Task: estimate the GGA-PBE result for LuSc3O6 (C2/c).
Answer: total magnetic moment per atom 0.0 μB/atom

Task: estimate the r²SCAN result for CuNiO2 (C2/m).
Answer: maximum local magnetic moment 1.66 μ_B and spontaneous magnetization 0.90 T

Task: estimate the GGA-PBE result for BaCuN (barium copper nitride) (C2/c).
Answer: total magnetic moment per atom 0.0 μB/atom

Q: What does GGA-PBE give for D1a WNi<sub>4</sub>?
A: The shear modulus is 97.8 GPa and the E is 258 GPa.
In experiments on WNi4 (alloy, Fm-3m), the Young's modulus is 253 GPa (film, nanoindentation).

Task: estimate the GGA-PBE result for LaZn<sub>3</sub>P<sub>3</sub> (lanthanum zinc phosphide) (P6<sub>3</sub>/mmc).
Answer: total magnetic moment per atom 0.0 μB/atom

Task: estimate the HSE06+D3 result for C<sub>4</sub>N<sub>4</sub>Te<sub>4</sub> (C2/m).
Answer: calculated minimum direct band gap 1.65 eV, mass per unit volume 4.69 g/cc and formation energy ΔE<sub>cp</sub> relative to the most competing phases 637 meV atom⁻¹

Task: estimate the r²SCAN result for YbPSO<sub>7</sub> (P1).
Answer: mass per unit volume 3.70 g/cc, formation energy ΔE<sub>cp</sub> relative to the most competing phases 54 meV atom⁻¹ and E<sub>coh</sub> 5.14 eV/atom

Task: estimate the r²SCAN+D4 result for LaAu3S3 (P6322) (no spin).
Answer: mass per unit volume 8.58 g/cc

Q: What does r²SCAN give for LiMo<sub>2</sub>O<sub>4</sub> (lithium molybdenum oxide) (P-1)?
A: The total magnetic moment per atom is 0.0 μB/atom.

Task: estimate the r²SCAN+D4 result for Au(AsF<sub>6</sub>)F<sub>2</sub> (P-1).
Answer: atomic volume 14 Å^3/atom

Q: What does r²SCAN give for CeNi5P3 (Cmcm)?
A: The mass per unit volume is 7.39 g/cc, the formation energy ΔE<sub>cp</sub> relative to the most competing phases is -46 meV atom⁻¹, the E<sub>coh</sub> is 5.01 eV/atom and the total density of states (TDOS) at E<sub>F</sub> is 0.64 per eV per atom.

Q: What does r²SCAN+rVV10 give for BaGa<sub>2</sub>SnSe<sub>6</sub> (barium gallium tin selenide) (P1)?
A: The enthalpy of formation is -1.0 eV/atom.

Q: What does r²SCAN give for LaCu<sub>2</sub>B<sub>2</sub>C (I4/mmm)?
A: The mass per unit volume is 6.60 g/cc, the formation energy ΔE<sub>cp</sub> relative to the most competing phases is 118 meV atom⁻¹, the E<sub>coh</sub> is 5.56 eV/atom and the total density of states (TDOS) at E<sub>F</sub> is 0.33 per eV per atom.

Task: estimate the GGA-PBEsol result for Ag<sub>3</sub>Au<sub>5</sub>S<sub>4</sub> (silver gold sulfide) (R-3m).
Answer: enthalpy of formation 0.0 eV/atom

Task: estimate the r²SCAN result for intermetallic ScPtZn (P6<sub>3</sub>/mmc).
Answer: total magnetic moment per atom 0.0 μB/atom

Task: estimate the r²SCAN+rVV10 result for BaCaBe<sub>4</sub>N<sub>4</sub> (barium calcium beryllium nitride) (I422).
Answer: enthalpy of formation -1.2 eV/atom